DFT results

SevenNet-l3i5 (machine-learned potential) run on Ti2Pt2CuPdAu2 (No. 115), periodic 1/1 multilayer finished: bulk elastic modulus = 176 GPa
PBEsol run on KNaCd2Bi2 (No. 164) finished: electronic density of states near the Fermi level (within about 0.4 eV) = 0.114 states/eV per atom
LAK run on MoCr5AlGa (No. 115), periodic 2/2 multilayer finished: electronic density of states near the Fermi level (within about 0.4 eV) = 0.622 states/eV per atom
MACE-MPA-0 (machine-learned potential) run on ZrGeO4 (No. 141) finished: volume per atom = 12.2 Å3/atom [expt.: ZrGeO4 (I41/a): volume = 10.41 Å³/atom (diffraction)]
MACE-MPA-0 (machine-learned potential) run on LaCeCu2Si2 (No. 164), periodic 1/1 multilayer finished: Hill-averaged shear modulus GH = 35.21 GPa, Young's modulus (Voigt–Reuss–Hill average) = 90.20 GPa, maximum zone-centre phonon frequency ω_max of the modelled cell = 254.8 cm⁻¹, ν (Hill average) = 0.281, longitudinal wave velocity of the polycrystalline aggregate = 4.329 km/s, transverse sound velocity vt of the polycrystalline aggregate = 2.389 km/s
PBEsol+DMFT run on NbRuO4 (No. 31), periodic 2/2 multilayer finished: largest long-lived d-shell local moment in the paramagnetic state = 0.347 Bohr magnetons, largest instantaneous d-shell moment m_inst = 1.384 Bohr magnetons, quasiparticle mass enhancement = 1.521
SCAN run on La2Rh2B2CN (No. 99), periodic 1/1 multilayer finished: electronic density of states near the Fermi level (within about 0.4 eV) = 0.306 states/eV per atom
LDA run on CoNiAu2Cu2In2 (No. 115), periodic 1/1 multilayer (remark: not the ground state) finished: calculated band gap = 0.00 eV
mBJ run on RuPS (No. 14) finished: conduction-band effective mass = 1.15 m_e
SevenNet-0 (machine-learned potential) run on Hf4C3S (No. 65) finished: volume per atom = 13.6 Å3/atom
PET-OMat-S (machine-learned potential) run on CoPdGe2 (No. 26), periodic 1/1 multilayer finished: bulk elastic modulus = 137 GPa
LDA run on TiTa (Pmmn) finished: electronic density of states near the Fermi level (within about 0.4 eV) = 1.446 states/eV per atom
LDA run on NiO2, two-dimensional (2D) nanosheet, bilayer, 180° twist, O on top of Ni finished: bilayer E_bind per unit area = 0.173 J/m2
r²SCAN run on NiRuAl3 (Cmmm), 1 + 1 superlattice finished: average distance d_avg from Ni to the 14 nearest atoms = 2.740 angstrom
PBEsol run on TiNi2Si2 (No. 139) finished: electronic density of states near the Fermi level (within about 0.4 eV) = 0.680 states/eV per atom
SevenNet-0 (machine-learned potential) run on ZrNbCN (No. 51) finished: formation energy per atom = -1.05 eV/atom
HSE06 run on Pt3PdCoNiSi6 (No. 6) finished: volume per atom = 13.2 Å3/atom
optB86b-vdW run on CrMnAs2 (Pmn21) finished: net spin moment = 0.74 Bohr magnetons per atom
CHGNet 0.3.0 (machine-learned potential) run on K2FeRuO6 (Fm-3m), 1 + 1 superlattice finished: bulk elastic modulus = 126 GPa
r²SCAN run on Y2MoO2 (No. 139) finished: net spin moment = 0.80 Bohr magnetons per atom
PBEsol run on Nb2C (No. 164) finished: volume per atom = 13.8 Å3/atom
PBEsol run on Bi2TaNbO8 (No. 3), periodic 1/1 multilayer finished: reciprocal of the direction-averaged inverse hole effective mass = 0.881 m_e
PBEsol run on HfLi2Ag2Hg (Cm) finished: volume per atom = 17.5 Å3/atom
HSE06 run on B4 MgS finished: conduction-band effective mass = 0.27 m_e
PET-OMat-S (machine-learned potential) run on Ni4In3Sn3 (No. 13), periodic 2/2 multilayer finished: bulk elastic modulus = 89 GPa
r²SCAN run on CaF2-type PtAl2 finished: electronic density of states near the Fermi level (within about 0.4 eV) = 0.377 states/eV per atom, Hill-averaged shear modulus GH = 44.33 GPa, Young's modulus (Voigt–Reuss–Hill average) = 120.4 GPa, stiffness matrix element C11 = 191.4 GPa, stiffness matrix element C12 = 117.1 GPa, stiffness matrix element C44 = 49.89 GPa
LDA run on YBiIn2O6 (No. 187), periodic 2/2 multilayer finished: conduction-band effective mass = 0.45 m_e
HISS run on Ag2ScAlO4 (No. 10), periodic 3/3 multilayer finished: conduction-band effective mass = 0.61 m_e
optPBE-vdW run on Co2LiGe (No. 225) (remark: doubtful: the average over energy may be far from the value at the Fermi level itself, and can even change the other way) finished: electronic density of states near the Fermi level (within about 0.4 eV) = 0.845 states/eV per atom
PBEsol run on ordered Ta0.5Nb0.5Ir3 (No. 187), periodic 1/1 multilayer finished: formation energy per atom = -0.66 eV/atom
r²SCAN run on TiNi2Pt2 (No. 10), periodic 1/1 multilayer finished: net spin moment = 0.30 Bohr magnetons per atom
HSE06 run on TiCrMn (No. 107) finished: volume per atom = 12.3 Å3/atom